We ran hybrid DFT (HSE06) on H1 Hf1 Nb1 S4 [P6₃/mmc, hexagonal] and found that its calculated band-gap energy is 1.35 eV.
Experimentally, B1 Br2 O3 Rb1 Zn2 (R32) has an optical gap of 5.79 eV (UV absorption edge). We ran DD-r2SCANH with spin-orbit coupling on B1 Br2 O3 Rb1 Zn2 [R32, rhombohedral] and found that its calculated band-gap energy is 7.28 eV.
Measurements on BaTiO3 (perovskite, P4mm) find a band gap of 3.3 eV (approximate). We ran DFT-PBEsol on rhombohedral barium titanium oxide and found that its calculated band-gap energy is 2.32 eV.
We ran hybrid DFT (HSE06) on Rb2 Te3 [Cmc2₁, orthorhombic] and found that its calculated band-gap energy is 1.14 eV.
When wurtzite-derived Mg₂SbN₃ is calculated with hybrid DFT (HSE06), the calculated band-gap energy is 1.99 eV.
We ran r2SCAN+rVV10 on mercurous sulphate [Cmme, orthorhombic] and found that its calculated band-gap energy is 1.97 eV.
When PbI2 (P-3m1) is measured, the band gap is 2.52 eV (bulk crystal). We ran hybrid DFT (HSE06) on lead diiodide [Pnma, orthorhombic] and found that its calculated band-gap energy is 2.96 eV.
Experimentally, Cu1 K1 Se3 Zr1 (Cmcm) has a band gap of 0.9 eV (powder, diffuse reflectance). We ran hybrid DFT (HSE06) on Cu1 K1 Se3 Zr1 [Cmcm, orthorhombic] and found that its calculated band-gap energy is 1.01 eV.
When dolomite-type SrSn(BO3)2 [R-3] is calculated with hybrid DFT (HSE06), the calculated band-gap energy is 5.77 eV.
We ran r2SCANh on Cu1 In3 Se6 Tl2 [R3m, rhombohedral] and found that its calculated band-gap energy is 0.61 eV.
We ran hybrid DFT (HSE06) on H1 Hf2 Nb1 S6 [P6₃/mmc, hexagonal] and found that its calculated band-gap energy is 1.53 eV.
Measurements on Pb3MgNb2O9 (alloy, Pm-3m) find a band gap of 3.41 eV (spectroscopic ellipsometry). We ran hybrid DFT (HSE06) on Pb3MgNb2O9 [Cmmm] and found that its calculated band-gap energy is 3.03 eV.